Computed values

Task: estimate the PBEsol result for Pd₈AuGe₂ in C2/m (biaxially strained by +1.5% in the (001) plane).
Answer: volume 15 Å³ per atom

Task: estimate the WC result for K₂Na₃Br₅ in C2/m.
Answer: mean electron effective mass 0.35 electron masses

Q: What does PBEsol give for In₃BAs₄ in Imm2?
A: The formation energy is 0.2 eV per atom.

Task: estimate the MS2 result for Pt₃Al₄ in R3̄m.
Answer: density of states within about 0.2 eV of the Fermi level 0.365 states/eV per atom

Q: What does PBEsol give for Mo₇Co in R3̄m (remark: not the ground state)?
A: The density of states within about 0.2 eV of the Fermi level is 0.943 states/eV per atom, the spin polarisation near the Fermi level is -3.15 %, the shear modulus (Hill average) is 101.7 GPa, the Young's modulus (Hill average) is 270.7 GPa, the elastic constant C11 is 409.0 GPa and the elastic constant C12 is 205.8 GPa.

Task: estimate the HSE06 result for Cu₃As₂O₈ in P1̄ (remark: not the ground state).
Answer: net magnetic moment 0.2 μB per atom

Q: What does HSE06 give for Rb2AgNbO4 in I-42m?
A: The theoretical band gap is 3.3 eV.

Q: What does PBEsol+D3 give for Al₂CS in I4̄2d (remark: doubtful)?
A: The hole mass (harmonic mean over directions) is 0.479 m_e.

Task: estimate the PBEsol result for CrIr in P4/mmm.
Answer: density of states within about 0.4 eV of the Fermi level 1.042 states/eV per atom, largest spin moment on one atom 0.677 μB, magnetocrystalline anisotropy (positive for an easy axis) -0.053 meV/atom, magnetocrystalline anisotropy per volume (positive for an easy axis) -0.661 MJ/m³ and orbital moment of the most magnetic element 0.010 μB

Q: What does EV93 give for ZnInGaSe₃Te in P1 (P1 chemical order, 100% hetero-pairs)?
A: The theoretical band gap is 1.6 eV.

Task: estimate the LDA result for YbGa₂P₂ in P3̄m1 (remark: doubtful: it includes the strain energy of another functional's geometry).
Answer: formation energy -0.6 eV per atom

Task: estimate the v2-sregTM result for MnRuSi in Cm.
Answer: density of states within about 0.4 eV of the Fermi level 0.362 states/eV per atom and largest spin moment on one atom 2.308 μB

Q: What does HSE06 give for Tl₂H₄AsPO₈ in C2 (using the Cs₂H₄AsPO₈ cell parameters)?
A: The theoretical band gap is 5.7 eV.

Task: estimate the HSE06 result for Hf₃NbN in Pm3̄m.
Answer: density of states within about 0.2 eV of the Fermi level 0.396 states/eV per atom

Task: estimate the r2SCAN result for wurtz-stannite AgCd₂GaS₄ (ε_[001] = -1.2%, uniaxial).
Answer: volume 23 Å³ per atom
Experiment gives unstrained AgCd2GaS4 (Pmn21) a volume of 23.30 Å³/atom (293 K, diffraction).

Q: What does r2SCAN give for CoPt₄Ni₂Cu in P4mm?
A: The bulk modulus is 226 GPa.